| Crystal | Symmetry | System | Theory | Remark | Result | expt. |
|---|---|---|---|---|---|---|
| Pt₄Pd₃Si | I4/mmm, tetragonal | - | r2SCAN | - | average volume per atom 15 Å^3/atom | - |
| LiAgMoO₄ | I4̄, tetragonal | - | r2SCAN | without LO-TO splitting | ω_max(Γ) 890 cm-1 | - |
| SrBiSbSnO6 | R3 | - | MACE-MPA-0 (machine-learned potential) | - | maximum zone-centre vibrational frequency of the computational cell 587.1 cm-1 | - |
| Zr₂VSi₂ | P4/mbm, tetragonal | - | LDA | - | density of electronic states g(E) within roughly 0.2 eV on either side of the Fermi level 0.588 states/eV per atom | - |
| Hf3ZrN4 | Pmm2 | - | OFR2 | doubtful: it includes the strain energy of another functional's geometry | ΔHf -2.0 eV atom⁻¹ | - |
| Sr₃Ti₂SnO₉ | P3̄m1, trigonal | - | r2SCAN+rVV10 | - | direction-averaged hole mass mh (harmonic mean) 1.116 m_e | - |
| Ba₃Lu₂Se₆ | I4/mmm, tetragonal | - | r2SCAN | - | direction-averaged hole mass mh (harmonic mean) 0.564 m_e | - |
| LaCuSi | P6̄m2, hexagonal | - | PET-OMat-S (machine-learned potential) | - | average volume per atom 21 Å^3/atom | LaCuSi (P63/mmc): volume 21.41 Å³/atom (diffraction) |
| CaLiAs | I4/mmm, tetragonal | - | HSE06 | doubtful | calculated minimum direct energy gap 0.631 eV | - |
| Ge3Si | P3m1 | +1% biaxial strain in the (0001) plane | SCAN | doubtful: the gap is so narrow that the bands may be crossed or inverted | calculated VBM–CBM gap 0.1 eV | - |
| In₂Si₂S₃O₃ | P1, triclinic | -1% uniaxial strain along [001] | HSE06 | - | cell length a 5.544 angstrom; lattice constant b 5.735 angstrom; cell parameter along the c axis 6.091 angstrom; mass density 4.163 g/cm³; mean nearest-neighbor separation 1.909 angstrom; minimum first-shell distance around Si 1.627 angstrom | - |
| Sc2CF2 | P-3m1 | - | PET-MAD-S 1.6 (machine-learned potential) | - | lowest zone-center optical phonon frequency (negative if imaginary) 180.4 cm-1; lattice thermal conductivity at 300 K, averaged over x, y and z 17.40 W m-1 K-1; basal-plane (⊥ c) lattice thermal conductivity at T = 300 K 24.52 W m-1 K-1; lattice thermal conductivity in the c direction at 300 K 3.148 W m-1 K-1; κl,avg (300 K, no isotope scattering) 17.40 W m-1 K-1 | - |
| MgZnGeO₄ | Cmc2₁, orthorhombic | - | r2SCAN | doubtful: the cell and its end members may not have kept one structure | ΔE_mix vs. Cmc21 Mg₂GeO₄ and Cmc21 Zn₂GeO₄ 0.527 meV per atom | - |
| La₃Al₄Ge₂ | P6̄2m, hexagonal | - | AM05 | - | ΔHf -0.6 eV atom⁻¹ | - |
| Sr₆Pb₂SO | Fm3̄m, cubic | - | PBEsol | - | ΔHf -1.3 eV atom⁻¹ | - |
| RbTlGe2Cl6 | R3 | - | LDA | - | ΔHf -1.3 eV atom⁻¹ | - |